DFT results

crystal  space group  theory  remark  highest optical phonon frequency at Γ [cm-1]  observed
GeSi4C  Cm, monoclinic  PET-MAD-S 1.6 (machine-learned potential)  without LO-TO splitting  725  -
CoAuSi4  R-3m, rhombohedral  PET-OMat-S (machine-learned potential)  without LO-TO splitting  346  -
magnesium metagermanate  C2/m, monoclinic  PBEsol  without LO-TO splitting  836  MgGeO3 (R-3): highest zone-centre phonon = 722 cm⁻¹ (powder, Raman and infrared spectroscopy)
ZrTa4C5  Immm, orthorhombic  PET-OMAD-S (machine-learned potential)  without LO-TO splitting  661  -
PtPdGeSi  Pmn21  PET-MAD-S 1.6 (machine-learned potential)  without LO-TO splitting  352  -
PtPdZn2  Pmmm, orthorhombic  PET-MAD-S 1.6 (machine-learned potential)  without LO-TO splitting  206  -
boron monophosphide  P63/mmc, hexagonal  rev-vdW-DF2  without LO-TO splitting  958  BP (zinc blende, F-43m): highest zone-centre phonon = 794 cm⁻¹ (300 K, Raman scattering)
Fe3Ni4  C2/m, monoclinic  SevenNet-0 (machine-learned potential)  without LO-TO splitting  268  -
TlInP2  R3m, rhombohedral  SevenNet-l3i5 (machine-learned potential)  without LO-TO splitting  315  -
Ni2AlAs  Pmn21, orthorhombic  PET-OMat-S (machine-learned potential)  without LO-TO splitting  338  -
In3Al2PAs4  Cm, monoclinic  PET-OMat-S (machine-learned potential)  without LO-TO splitting  395  -
CoNiCdGe  P4mm, tetragonal  MACE-MPA-0 (machine-learned potential)  without LO-TO splitting  208  -
Ni2GeSi  Pmc21  SevenNet-0 (machine-learned potential)  without LO-TO splitting  336  -
ScCuP2  P4/nmm, tetragonal  PBE  without LO-TO splitting  317  -
Ga5PAs4  R3m, rhombohedral  PET-MAD-S 1.6 (machine-learned potential)  without LO-TO splitting  356  -
Co2SbAsSe2  P21  PET-OMat-S (machine-learned potential)  without LO-TO splitting  284  -
Ta2NbGe6  C222  PBE  without LO-TO splitting  254  -
TiNiCuZn  P4mm  PET-OMat-S (machine-learned potential)  without LO-TO splitting  258  -
TaAl12  Im-3  PET-OMat-S (machine-learned potential)  without LO-TO splitting  336  -
YAgIn  I4mm, tetragonal  PBE  without LO-TO splitting  137  -
CoAgCu  P21/m  EAM (force field)  without LO-TO splitting  256  -
Zn2NCl  P3m1, trigonal  PBE+D3(BJ)  without LO-TO splitting  587  -
SnGeSeTe  R3m, rhombohedral  PET-OMAD-S (machine-learned potential)  without LO-TO splitting  162  -
In3Al2As4Sb  Cm, monoclinic  PBEsol  without LO-TO splitting  343  -
KSn2AsBr2  P-6m2, hexagonal  PBEsol  without LO-TO splitting  161  -
Re3S4Cl  P-1, triclinic  PET-MAD-S 1.6+D3(BJ) (machine-learned potential)  without LO-TO splitting  389  -
CrMoN2  P63/mmc, hexagonal  PBE  doubtful; without LO-TO splitting  628  -
ThRhAl  P-62m, hexagonal  PBEsol  without LO-TO splitting  321  -
Cu2PBr  R3m, rhombohedral  PET-MAD-S 1.6 (machine-learned potential)  without LO-TO splitting  374  -
ZrTiSi2  Pmn21  r2SCAN  without LO-TO splitting  431  -
Sb4S3Te3  Cm  SevenNet-l3i5 (machine-learned potential)  without LO-TO splitting  252  -
Mg5Cd  C2/m, monoclinic  PBE  without LO-TO splitting  254  -